First-principles data

TiRe₂Mo in Fm3̄m by HSE06 (remark: doubtful: it includes the strain energy of another functional's geometry) => ΔE_f -0.40 eV atom⁻¹
Ga₂Si₂O₇ in C2/m by r2SCAN => ρ_calc 4.459 g/cm^3, mean nearest-neighbour (NN) spacing 1.676 Å, length of lattice vector a 6.263 Å, lattice parameter b 8.101 Å, lattice parameter c 4.669 Å, interaxial angle β in the conventional cell 104.7 °
Mo₃S₂Se₄ in P3̄m1 by r2SCAN+rVV10 => average volume per atom 19.7 Å³/atom
ordered In₀.₂Ga₀.₈As in I4̄m2 by PBEsol => ΔE_f -0.28 eV atom⁻¹
SrMgO2 in P3121 by MACE-MPA-0 (machine-learned potential) => bulk modulus K 83 GPa
HfZrMoPd in P4mm by r2SCAN => ρ(300 K) 20.1 μΩ-cm
Mg₄AlSn in P4/mmm by MS-B86bl => average volume per atom 25.6 Å³/atom
GaAl3As2PSb in Cm by optPBE-vdW => average volume per atom 24.6 Å³/atom
Ba₂ZnSeO₆ in Fm3̄m, +2.4% (001) biaxial strain by LDA => average volume per atom 12.4 Å³/atom
CdAsP in C2 by PBEsol => average electron effective mass 0.26 m_0
Au₂AgIn₂Sn in P4̄m2 by PBEsol => ab-plane ρ × λ 11.77 10⁻¹⁶ Ω m², c-axis resistivity–mean free path product 16.11 10⁻¹⁶ Ω m², Voigt-Reuss-Hill Poisson ratio ν_VRH 0.416, isotropic aggregate V_P 3.113 km s⁻¹, aggregate shear-wave velocity V_S 1.179 km s⁻¹, θ_D^el 140.7 K
ZnO in F-43m by vdW-DF2 (remark: without LO-TO splitting) => highest Γ-point phonon frequency 343 1/cm; vs measured: ZnO (P63mc): highest zone-centre phonon = 552 cm⁻¹ (the silent B1 mode, at 10 K, by inelastic neutron scattering, on a single crystal)
InTe in Fm-3m, +1.2% biaxial strain in the (111) plane by LDA => average volume per atom 28.3 Å³/atom; vs measured: unstrained InTe (Fm-3m): volume = 29.22 Å³/atom (diffraction)
BNbO₄ in F4̄3m by PBEsol => min. optical phonon freq. at Γ (imag. as negative) 34.23 1/cm, ⟨ε_∞⟩ 2.831, mean long-wavelength refractive index 1.683, birefringence Δn (n_e − n_o) 0.000
Ga4Te3Se3 in P1, at 6 GPa by r2SCAN => min. optical phonon freq. at Γ (imag. as negative) 44.71 1/cm, ⟨ε_∞⟩ 9.024, mean long-wavelength refractive index 3.004
TaZr₂S₆ in P3̄m1 by r2SCAN+rVV10 => D(E) averaged from about 0.2 eV below to about 0.2 eV above E_F 0.300 states/eV per atom